HLE17 run on ZrRuFePb (F-43m), on the lattice of ZrRuFeSn finished: magnetization M = 0.29 μ_B/atom
HSE06 hybrid DFT run on intermetallic W2RuNi (P4/mmm, tetragonal) finished: electronic DOS in a window of about ±0.2 eV centered on the Fermi energy = 0.399 states/eV per atom, average Fermi velocity = 6.791 10⁵ m/s, VRH shear modulus G = 142.5 GPa, Young's modulus E in the Hill approximation = 371.4 GPa, elastic stiffness constant C11 = 421.3 GPa, elastic stiffness constant C12 = 314.9 GPa
HISS run on Fe2Co (Cmmm) finished: theoretical E_g = 0.00 eV
DFT (PBEsol) run on intermetallic WCoRu (Imm2, orthorhombic) finished: electronic DOS in a window of about ±0.2 eV centered on the Fermi energy = 1.312 states/eV per atom, average Fermi velocity = 2.777 10⁵ m/s, spin polarization ratio near the Fermi energy = -17.49 %, VRH shear modulus G = 113.1 GPa, Young's modulus E in the Hill approximation = 299.6 GPa, highest spin moment of any atom = 0.788 μ_B
rev-vdW-DF2 run on PdNiGe (P4/nmm), -1.5% biaxial strain in the (110) plane finished: electronic DOS in a window of about ±0.2 eV centered on the Fermi energy = 0.172 states/eV per atom
DFT-LDA run on intermetallic Mn2AlPb (I4mm, tetragonal) finished: electronic DOS in a window of about ±0.2 eV centered on the Fermi energy = 0.719 states/eV per atom, average Fermi velocity = 1.857 10⁵ m/s
DFT (PBEsol) run on cadmium mercury telluride (Cd3HgTe4) (Pmm2, orthorhombic) finished: E_f = -0.32 eV per atom
PET-MAD-S 1.6 (machine-learned potential) run on intermetallic Nb2Pt (I4/mcm, tetragonal), at 3 GPa finished: lowest zone-center optical phonon frequency (negative if imaginary) = 89.79 cm-1
DFT (PBEsol) run on LaV2Si2C (P4/mmm), on the lattice of LaMo2Si2C finished: electrical resistivity at 300 K = 47.0 uOhm cm
DFT-LDA run on niobium ruthenium silicide (NbRu3Si4) (R3, rhombohedral) finished: theoretical E_g = 0.00 eV
r²SCAN+rVV10 run on Y2Zn2NiPtGe4 (C222, orthorhombic) finished: electronic DOS in a window of about ±0.4 eV centered on the Fermi energy = 0.215 states/eV per atom, mixing energy relative to YZnNiGe2 and YZnPtGe2 in the I-4m2 structure = -5.149 meV atom⁻¹
r2SCAN meta-GGA run on rocksalt AgCl (Fm-3m, cubic) finished: cell length a = 5.545 Å, mass density = 5.584 g/cm³, average nearest-neighbor distance = 2.772 Å, mean separation ⟨d⟩ between chlorine and its 6 closest neighbors = 2.772 Å; vs expt.: a = 5.549 Å (298 K), density 5.55 g/cm³ (halite type, X-ray density)
WC run on intermetallic MgCa2Pt2 (Immm, orthorhombic) finished: electronic DOS in a window of about ±0.2 eV centered on the Fermi energy = 0.409 states/eV per atom
DFT (PBEsol) run on indium gallium oxide (InGaO3) (R32, rhombohedral) finished: E_f = -1.74 eV per atom
r2SCAN meta-GGA run on calcium magnesium arsenide (CaMg2As2) (P-3m1, trigonal) finished: mass density = 3.401 g/cm³, average nearest-neighbor distance = 2.728 Å, cell length a = 4.345 Å, unit-cell parameter c = 7.122 Å, avg. NN distance at the As site (7 neighbors) = 2.841 Å; vs expt.: density 3.4 g/cm³ (Al2CaSi2 type, X-ray density), a = 4.34, c = 7.13 Å (diffraction)
r2SCAN meta-GGA run on LaInOSe2 (P4/nmm) finished: E_f = -2.05 eV per atom